Computed values

When TlAgP2Se6 (space group P-31c) is calculated with r²SCAN, the theoretical bandgap energy is 0.12 eV.

We ran r²SCAN on Ba2Mg17 (space group R-3m, no. 166) and found that its theoretical bandgap energy is 0.00 eV.

As measured, BaAg2SiS4 (I-42m) has a band gap of 2.2 eV (tetragonal). When BaAg2SiS4 (space group I-42m, no. 121) is calculated with HSE, the theoretical bandgap energy is 2.03 eV.

When Mn3NiC (space group Pm-3m, no. 221) is calculated with r²SCAN, the theoretical bandgap energy is 0.00 eV.

We ran HSE06+D3 on KPd3O5 (space group Cm, no. 8) and found that its theoretical bandgap energy is 1.60 eV.

We ran r²SCAN on Mn2H3 (space group P-3m1) and found that its theoretical bandgap energy is 0.00 eV.

When ThSe2 (thorium(IV) selenide) (space group Pnma, no. 62) is calculated with rev-vdW-DF2, the theoretical bandgap energy is 0.51 eV.

We ran HSE on Cs2Pd3Se4 (space group Fmmm, no. 69) and found that its theoretical bandgap energy is 1.83 eV.

When Cs2BaGe4 (space group I-42m) is calculated with HSE, the theoretical bandgap energy is 0.85 eV.

We ran HSE on Rb2Lu2TeS3 (space group R3m, no. 160) and found that its theoretical bandgap energy is 1.62 eV.

We ran GGA-PBE on Na2GaH5 (space group C2/m) and found that its theoretical bandgap energy is 2.37 eV.

When Lu2Ni2Pb (space group P4/mbm) (no spin) is calculated with r²SCAN, the theoretical bandgap energy is 0.00 eV.

In experiments on BaNbO2N (alloy, Pm-3m), the band gap is 1.8 eV (optical absorption edge). We ran HSE on BaNbO2N (space group Pmc21, no. 26) and found that its theoretical bandgap energy is 2.78 eV.

We ran HSEsol on HgAl2Te4 (space group I-4, no. 82) and found that its theoretical bandgap energy is 1.93 eV.

We ran DD-r2SCANH with spin-orbit coupling on ScSeI (space group Pmmn) and found that its theoretical bandgap energy is 2.45 eV.

When NaSmS2 (space group R-3m) is calculated with HSE (remark: 4f levels left out), the theoretical bandgap energy is 3.01 eV.

When AgBiF4 (space group P-6) is calculated with HSE, the theoretical bandgap energy is 4.83 eV.

When Li2ZrN2 (space group P-3m1) is calculated with DD-RSH-CAM with spin-orbit coupling, the theoretical bandgap energy is 3.09 eV.

When AgLa4BiO4 (space group Cmmm, no. 65) is calculated with GGA-PBE, the theoretical bandgap energy is 0.54 eV.

We ran DD-r2SCANH with spin-orbit coupling on PbPdCl6 (space group R-3m, no. 166) and found that its theoretical bandgap energy is 1.75 eV.

When ikunolite (Bi4S3) is calculated with HSE, the theoretical bandgap energy is 0.00 eV.

When SrAlTaO5 (space group C2/c, no. 15) is calculated with DD-r2SCANH with spin-orbit coupling, the theoretical bandgap energy is 6.82 eV.

When La2Fe2Cl (space group P63/mmc) is calculated with r²SCAN, the theoretical bandgap energy is 0.00 eV.

When Na2Mg(CO3)2 (space group R-3) is calculated with HSE, the theoretical bandgap energy is 6.60 eV.

When Pt3Au (space group I4/mmm) is calculated with r²SCAN, the theoretical bandgap energy is 0.00 eV.

We ran optB88-vdW on Li2TcI6 (space group C2/m, no. 12) and found that its theoretical bandgap energy is 0.56 eV.

When Gd4O5Se (space group P-3m1, no. 164) is calculated with r²SCAN, the theoretical bandgap energy is 2.63 eV.

When CsPb (space group P42/nmc) is calculated with r²SCAN, the theoretical bandgap energy is 0.97 eV.

We ran r2SCAN+U on BiFeO4 (space group P21212, no. 18) and found that its theoretical bandgap energy is 0.85 eV.

Experimentally, Cu2ZnGeSe4 (I-4) has a band gap of 1.38 eV (powder, diffuse reflectance). When Cu2ZnGeSe4 (CZGeSe) (space group I-4, no. 82) is calculated with HSE, the theoretical bandgap energy is 1.09 eV.

We ran r2SCAN+U on double perovskite Ca2FeWO6 (space group P21/c) and found that its theoretical bandgap energy is 1.87 eV.

We ran HSE on Rb2PdTe (space group Cmcm, no. 63) and found that its theoretical bandgap energy is 1.70 eV.